DFT results

L21 SnMnNi2
functional: DFT-PBE
net magnetization: 1.01 μ_B/atom
expt.: saturation moment per atom = 1.012 μB (saturation magnetisation)

w-BN (space group P63mc), (10-10) surface, 11.0 Å film
functional: DFT (r2SCAN)
IP: 6.65 eV

InGaZnO4 (space group R3m), P substituting for O (next to 1 Ga and 3 In), 1 in 16
functional: DFT-PBEsol
remark: doubtful: it includes the strain energy of another functional's geometry
substitution energy E_sub: 6.37 eV

Ga2AsSb, thin (11-20)-oriented layer, about 8 Å thick ({110} on the underlying cubic axes)
functional: DFT-PBEsol
a-axis length: 7.216 Å
b-axis length: 7.223 Å
mean nearest-neighbor separation: 2.491 Å
thickness excluding van der Waals radii: 7.177 Å

Sc2BC2, (110) film, about 9 Å thick, with Ga for the outermost Sc
functional: DFT-PBE
mean nearest-neighbor separation: 1.754 Å
thickness excluding van der Waals radii: 7.281 Å
nearest-neighbour distance from a substitution site to the rest of the slab: 2.098 Å

TaScBa2O6 (space group P4/mmm)
functional: HSEsol
calculated largest energy gap near the Fermi level: 2.296 eV
calculated E_gap (HOMO-LUMO): 2.296 eV
expt.: TaScBa2O6 (Fm-3m): band gap = 4.66 eV (powder, diffuse reflectance)

(110) rock salt TaC surface, 9.4 Å film
functional: r2SCAN+rVV10
remark: doubtful: it includes the strain energy of another functional's geometry
surface energy σ: 3.68 J m⁻²
expt.: TaC (phase not stated): mean surface energy = 1.29 J/m² (1373 K)

Al2CdS4 (space group C2)
functional: DFT (r2SCAN)
electron effective mass: 0.29 mₑ

TaWMo2Se8 (space group Pmm2)
functional: PBE+D3(BJ)
a-axis length: 3.315 Å
b-axis length: 12.62 Å
unit-cell parameter c: 5.746 Å

Sn5SiGe6 (space group P31m), neutral vacancy on the Ge sublattice (V_Ge) (site 1 of 3), 36-atom cell, from the pure elements
functional: DFT-PBEsol
formation energy: 1.85 eV

HfTe2 (space group P-3m1), nanosheet, 1 layer
functional: DFT (LDA)
density of states within about 0.2 eV of the Fermi energy: 0.302 states/eV per atom

Ir3Ru7 (space group P3m1)
functional: PW91
remark: doubtful: it includes the strain energy of another functional's geometry
E_form: -0.01 eV atom⁻¹